formula; symmetry; case; method; result; lab value
hexagonal Fe3GaSn2; P6/mmm; -; DFT-PBEsol; volume 16.3 Å³ per atom; -
tetragonal MgLuY; I4mm; fixed MgLaY cell; DFT-r2SCAN; "mean distance to the nearest neighbour 3.368 Å; mean distance from the Lu site to its 14 nearest neighbours 3.702 Å"; -
tetragonal Ti4IrZn3; P4/mmm; -; BEEF-vdW; volume 15.5 Å³ per atom; -
vacancy-ordered double perovskite Cs2ZrBr6; -; -; DFT (LDA); theoretical smallest direct gap 2.676 eV; Cs2ZrBr6 (Fm-3m): optical gap 3.76 eV (nanostructure, UV-visible absorption onset)
hexagonal Ag4Pd2GaAl; P-6m2; -; DFT-HSE06; density of states within about 0.2 eV of the Fermi level 0.361 states/eV per atom; -
Ba5Se4Te; Immm; -; PET-OMat-S (machine-learned potential); "shear modulus (Hill average) 19.63 GPa; Young's modulus (Hill average) 49.23 GPa; Poisson's ratio (Hill average) 0.254; longitudinal speed of sound in a polycrystal 3.508 km/s; transverse speed of sound in a polycrystal 2.015 km/s; elastic Debye temperature 196.8 K"; -
Hf2Pd3Ag; P4mm; -; DFT-HSE06; volume 17.3 Å³ per atom; -
GeSbTe3; R3m; -0.8% uniaxial strain along [1-100]; r2SCAN+rVV10; "density of states within about 0.2 eV of the Fermi level 0.452 states/eV per atom; energy relative to the unstrained cell 0.334 meV/atom; uniaxial stress, positive in tension -0.442 GPa"; -